First-principles data

* MnCu3Te4 [No. 215]: PBEsol+SOC magnetic moment 0.28 μB per atom
* potassium hydrogen selenite(110) surface [No. 2], film thickness 10.0 Å: HSE06 ionisation energy 7.32 eV
* Co5Ni2Al7 [C2/m], neutral Co-on-Ni antisite, 28-atom cell: PBEsol average DOS within approximately ±0.4 eV of the Fermi level 0.559 states/eV per atom, DOS spin polarization near EF 2.83 %, total spin moment ms of the cell 0.939 μB, maximum spin magnetic moment on a single atom 0.117 μB
* NbSiSb(101) surface [No. 129], film thickness 13.3 Å: HSE06 calculated VBM–CBM gap 0.00 eV
* Hf10Ga6C [P-31m], (10-11) surface, 8.7 Å film: PBEsol specific surface energy 2.11 J m-2
* RbCuTe3(001) surface [No. 15], film thickness 3.8 Å: HSE06 conduction band minimum below the vacuum level 3.81 eV
* NaTl2AlF6 [Fm-3m], neutral Al vacancy, 40-atom cell: r²SCAN total spin moment ms of the cell 1 μB
* SrCa2NSb [No. 123]: PET-OMat-S (machine-learned potential) modulus of rigidity (Hill average) 44.07 GPa, VRH-averaged elastic modulus E 103.2 GPa, elastic modulus C11 112.2 GPa, elastic modulus C12 29.99 GPa, elastic modulus C13 20.15 GPa, elastic modulus C33 107.2 GPa
* MoGeSi [No. 123]: HSE06 calculated VBM–CBM gap 0.00 eV
* AgAl3(100) surface [No. 129], film thickness 12.9 Å: LDA vacuum work function 4.36 eV
* Ti5Sn, (100) film, about 8 Å thick, with Hf for the outermost Ti: HISS calculated VBM–CBM gap 0.00 eV
* Rb2ReI6 [No. 225]: LDA (remark: not the ground state) conduction-band effective mass 0.85 mₑ
* SrPbTi2O6 [No. 12], neutral antisite titanium on the strontium sublattice (Ti(Sr)), 40-atom supercell, elemental reference states: PBEsol (remark: doubtful: it relaxed to a cell whose proportions differ from the given one's by over 8%) defect formation energy 1.66 eV
* KInTe2 [No. 122]: r²SCAN E_f -0.84 eV per atom
* RhPS [P213]: r²SCAN median optical transition energy E_med 3.685 eV
* Sr-åkermanite (Sr2MgSi2O7) [P-421m]: mBJ calculated VBM–CBM gap 7.05 eV [measured: optical gap = 7.29 eV (powder, 10 K, host exciton peak in synchrotron VUV excitation spectrum)]
* Nb2MoRu [No. 225], lead substitutional on molybdenum (Pb(Mo)), 1 out of 8: rMS-RPBEl average DOS within approximately ±0.4 eV of the Fermi level 0.597 states/eV per atom
* Ca3MgPd8 [No. 1], neutral calcium-site vacancy (V(Ca)) (next to 4 Ca and 12 Pd), 36-atom supercell: MS0 average DOS within approximately ±0.4 eV of the Fermi level 0.532 states/eV per atom
* Hf2Ti2CrN4 [No. 8]: HSE03 (remark: doubtful: it includes the strain energy of another functional's geometry) ΔE_mix vs. I4/m Ti4CrN4 and I4/m Hf4CrN4 30.38 meV/atom
* Rh6Sn6SbS5 [No. 1], widely separated impurity pair: r2SCAN+rVV10 (remark: doubtful) pairwise interaction energy ΔE_int (positive = repulsive) -0.175 eV
* Sr2La2CoTe2O12 [No. 148]: PBEsol bulk modulus B0 109 GPa
* PdNiTe(010) surface [No. 62], film thickness 9.4 Å: HSE06 vacuum work function 4.86 eV
* magnesium selenide [No. 136]: HSE06 lattice parameter a 7.185 Å, cell length c 4.268 Å
* Zr8C4O [No. 115], neutral zirconium-site vacancy (V(Zr)) (site 1 of 4), 26-atom supercell: PBEsol average DOS within approximately ±0.4 eV of the Fermi level 0.565 states/eV per atom
* Sc4IrCoNi2(11-20) surface [No. 166], film thickness 11.1 Å: MACE-MPA-0 (machine-learned potential) specific surface energy 1.35 J m-2
* Hf2Ti2SnS10 [No. 12]: rVV10 E_f -1.32 eV per atom
* La2Pd6Al [No. 166]: vdW-DF-C09 (remark: doubtful: it includes the strain energy of another functional's geometry) E_f -0.82 eV per atom
* Bi2SbSe3 [P-3m1], As substituting for Bi (site 2 of 2), 1 in 12: r2SCAN+D3(BJ) substitutional energy 0.92 eV
* Sc2Ir3Rh3B4 [P2/m], Fe substituting for Ir (site 1 of 2), 1 in 6: r2SCAN+rVV10 substitutional energy 0.75 eV
* SrMgAuAg [R3m], (11-20) surface, 7.0 Å film: r2SCAN+SOC (remark: doubtful) average DOS within approximately ±0.2 eV of the Fermi level 0.436 states/eV per atom
* LiTiSi2O6(001) surface [No. 15], film thickness 5.0 Å: r²SCAN conduction band minimum below the vacuum level 4.49 eV
* HfPtSi [P21/m]: vdW-DF3-opt1 average DOS within approximately ±0.4 eV of the Fermi level 0.287 states/eV per atom